Computed values

When Li2ZnGe (F-43m) is calculated with PBEsol, the heat of formation is -0.35 eV/atom.
When half-Heusler TiPtSn is calculated with BEEF-vdW, the mean atomic volume is 20.4 Å^3/atom. Measurements on TiPtSn (F-43m) find a volume of 19.48 Å³/atom (diffraction).
When Re2O7 (P212121) is calculated with BEEF-vdW, the calculated VBM–CBM gap is 2.86 eV.
We ran MS2 on ReSi (P213) and found that its heat of formation is -0.17 eV/atom. In experiments on it, the formation enthalpy is -52.9 kJ/mol, or -0.274 eV/atom (298 K).
We ran DD-r2SCANH with spin-orbit coupling on Tl2Hg3Te4 (C2/c) (using the r2SCAN-rVV10 relaxed structure) and found that its calculated VBM–CBM gap is 1.16 eV. In the lab, it shows an optical gap of 0.9 eV (at an unstated temperature).
We ran vdW-DF-cx on Pt2Al3 (P-3m1) and found that its mean atomic volume is 16.0 Å^3/atom.
When cubic SrTiO3 (Pm-3m) is calculated with PBE, the heat of formation is -3.14 eV/atom. In the lab, SrTiO3 (Pm-3m) shows a formation enthalpy of -1671 kJ/mol (298 K, Kubaschewski's thermochemical tables).
When Na3MoO4Cl (P4/nmm) is calculated with r²SCAN, the mean atomic volume is 16.3 Å^3/atom. Measurements on it find a volume of 16.66 Å³/atom (296 K, diffraction).
We ran r²SCAN on KSb5S8 (Pc) and found that its lattice parameter a is 8.371 angstrom, its unit-cell parameter b is 19.679 angstrom, its unit cell dimension c is 12.369 angstrom and its interaxial angle β is 131.77 deg.
When srebrodolskite (Ca2Fe2O5) is calculated with vdW-DF-cx (remark: in its own antiferromagnetic order), the magnetic moment per atom is 0.00 μB/atom.
We ran PBE on CuFeS2 (I-42d) and found that its mean atomic volume is 18.0 Å^3/atom. Measurements on CuFeS2 (I-42d) find a volume of 18.22 Å³/atom (diffraction).
We ran r²SCAN on ZrSeS (P3m1) and found that its atomization energy per atom is 5.40 eV/atom.
We ran vdW-DF2 on LaIr3 (R-3m) and found that its mean atomic volume is 20.5 Å^3/atom.
We ran HSE06+D3 on ε-FeSi (P213) and found that its Θ_D is 704 K. Experimentally, it has a Debye temperature of 680 K (B20, from elastic constants).
We ran B3LYP on K2CuNbS4 (Fddd) and found that its calculated VBM–CBM gap is 3.41 eV.
When CeAl2 (Fd-3m) is calculated with vdW-DF-cx, the magnetic moment per atom is 0.30 μB/atom.
We ran r²SCAN on B20 PtAl (P213) and found that its lattice parameter a is 4.884 angstrom. In experiments on PtAl (P213), a = 4.864 Å (FeSi type (B20)).
When Heusler Ru2TiSn (Fm-3m) is calculated with OFR2, the lattice parameter a is 6.231 angstrom.
We ran rev-vdW-DF2 on SiI4 (Pa-3) and found that its calculated VBM–CBM gap is 2.51 eV.
When B2 TiNi (Pm-3m) is calculated with rVV10, the rigidity modulus μ of the isotropic aggregate is 29.4 GPa, the isotropic Young's modulus is 83.1 GPa, the Poisson's ratio of a randomly oriented polycrystal is 0.414, the elastic modulus C11 is 180 GPa, the elastic modulus C12 is 153 GPa and the elastic modulus C13 is 153 GPa. In experiments on it, the Young's modulus is 83 GPa (austenite), the Poisson's ratio is 0.33 (austenite), the C11 is 180 GPa (B2) and the C12 is 150 GPa (B2). In experiments on TiNi (phase not stated), the shear modulus is 27 GPa (parent (austenite) phase).
We ran PBE0 on spinel ZnCr2S4 (Fd-3m) and found that its rigidity modulus μ of the isotropic aggregate is 47.7 GPa, its isotropic Young's modulus is 123 GPa, its Poisson's ratio of a randomly oriented polycrystal is 0.288, its elastic modulus C11 is 146 GPa, its elastic modulus C12 is 72.2 GPa and its elastic modulus C13 is 72.2 GPa.
We ran LAK, Reuss's bound, as under hydrostatic pressure on xenotime TbPO4 and found that its bulk elastic modulus is 149 GPa.
When CaMgSi (Pnma) is calculated with HSE06+D3, the lattice parameter a is 7.319 angstrom, the unit-cell parameter b is 4.362 angstrom and the unit cell dimension c is 8.095 angstrom. In the lab, it shows a = 7.482, b = 4.432, c = 8.313 Å (on the paper's own axes).
When PdPb2 (I4/mcm) is calculated with MS2, the lattice parameter a is 6.872 angstrom and the unit cell dimension c is 5.776 angstrom. Experiment gives PdPb2 (I4/mcm) a = 6.865, c = 5.844 Å (diffraction).
We ran B3LYP on CrB-type NbB (Cmcm) and found that its Θ_D is 745 K. As measured, it has a Debye temperature of 566 K (calorimetric, traces of Nb3B2, low-temperature specific heat).
When hexagonal CuS is calculated with SCAN, the lattice parameter a is 3.760 angstrom and the unit cell dimension c is 16.330 angstrom. As measured, CuS (P63/mmc) has a = 3.796, c = 16.382 Å (covellite, single crystal, single-crystal XRD).
We ran rev-vdW-DF2 on K2Hg3Sn2S8 (Aea2) and found that its calculated VBM–CBM gap is 1.11 eV. In experiments on it, the band gap is 2.4 eV (α, orthorhombic).
We ran revPBE on SiP2O7 (Pa-3) and found that its top Γ-point phonon frequency ν_max with the long-range dipole-dipole (LO-TO) correction is 1291 1/cm.
We ran PBE0 on PbB4O7 (Pmn21) and found that its calculated minimum direct energy gap is 7.02 eV.
We ran revPBE on NiTa2O6 (P42/mnm) and found that its ε_∞ is 6.43.
We ran HSEsol on NaCrSi2O6 (C2/c) and found that its mean atomic volume is 10.3 Å^3/atom. Measurements on NaCrSi2O6 (C2/c) find a volume of 10.47 Å³/atom (diffraction).
We ran LDA on 2-MnP4 (P-1) and found that its Mn spin moment is 0.00 μB.